Calculated properties

Q: What does DFT (LDA) give for W substituting for Ti in ZrTi2N3 (space group I4/mmm) (1 in 10)?
A: The density of states within about 0.4 eV of the Fermi level is 0.407 states/eV per atom.

Q: What does DFT-PBE give for neutral antisite W on the Te sublattice (site 3 of 4) in ordered W0.25Mo0.75Te2 (space group P-6m2, no. 187) (36-atom supercell, referenced to the pure elements) (remark: doubtful: it includes the strain energy of another functional's geometry)?
A: The formation energy is 4.5 eV.

Task: estimate the DFT-PBE result for Co3Fe2NiP4 (space group Pmm2).
Answer: magnetic moment 0.2 μB per atom

Task: estimate the r2SCAN+D4 result for ordered Sr0.5Ca0.5(110) (space group P4/mmm, no. 123) (11.5 Å thick film) (remark: doubtful: it includes the strain energy of another functional's geometry).
Answer: surface energy 0.4 J/m²

Q: What does DFT-PBEsol give for Co substituting for Ag in chalcopyrite AgAlS2 (space group I-42d) (1 in 8)?
A: The net spin moment of the cell is 2 μB and the largest spin moment on one atom is 1.673 μB.

Q: What does MACE-MPA-0 (machine-learned potential) give for PdFe (space group P-6m2, no. 187)?
A: The bulk modulus is 166 GPa.

Q: What does DFT-PBE give for ordered Ta0.5Nb1.5VN3 (space group P3m1, no. 156)?
A: The density of states within about 0.4 eV of the Fermi level is 0.179 states/eV per atom.

Q: What does DFT-r2SCAN give for a neutral Xe interstitial defect in CuNaSe (space group P4/nmm, no. 129) (24-atom supercell, referenced to the pure elements) (remark: doubtful: it includes the strain energy of another functional's geometry)?
A: The formation energy is 5.8 eV.

Task: estimate the PET-MAD-S 1.6+D3(BJ) (machine-learned potential) result for Cs2GeF6 (space group P-3m1, no. 164).
Answer: volume 18 Å³ per atom
In experiments on Cs2GeF6 (Fm-3m), the volume is 20.18 Å³/atom (diffraction).

Q: What does SevenNet-l3i5 (machine-learned potential) give for W3SiGe5 (space group Fmm2, no. 42)?
A: The shear modulus (Hill average) is 84.53 GPa, the Young's modulus (Hill average) is 218.5 GPa, the highest zone-centre vibration of the computed cell is 333.1 cm⁻¹, the energy of mixing from WSi2 and WGe2 in the I4/mmm structure is 10.33 meV/atom, the Poisson's ratio (Hill average) is 0.292 and the longitudinal speed of sound in a polycrystal is 4.999 km/s.

Q: What does r2SCAN+D3(BJ) give for a neutral missing Ti atom in TiS3 (space group P21/m, no. 11) (supercell of 32 atoms, under titanium-rich conditions)?
A: The formation energy is 7.6 eV.

Q: What does DFT-PBEsol give for a neutral missing Li atom in B1 LiBr (supercell of 54 atoms, under bromine-rich conditions) (remark: doubtful: it includes the strain energy of another functional's geometry)?
A: The formation energy is 0.8 eV.

Q: What does DFT (LDA) give for C on the N site (next to 4 Nb and 2 Ta) in ordered Ta0.5Nb0.5N (space group Pmm2, no. 25) (x_C = 12.5%) (remark: doubtful)?
A: The density of states within about 0.4 eV of the Fermi level is 0.234 states/eV per atom.

Q: What does DFT (LDA) give for ordered PbHf0.5Ti0.5O3 (space group I4/m, no. 87) (remark: doubtful: it includes the strain energy of another functional's geometry)?
A: The formation energy is -2.7 eV per atom.

Task: estimate the PBE+D3(BJ) result for a 2D slab of HfSrTe6 (space group Amm2, no. 38) (2-layer) (remark: doubtful).
Answer: work function 4.4 eV

Task: estimate the DFT-PBE result for the (110) surface plane of orthorhombic tridymite (SiO2) (space group C2221, no. 20) (13.2 Å thick film).
Answer: electron affinity 4.9 eV
In experiments on SiO2 (amorphous), the electron affinity is 0.9 eV (300 K, approximate).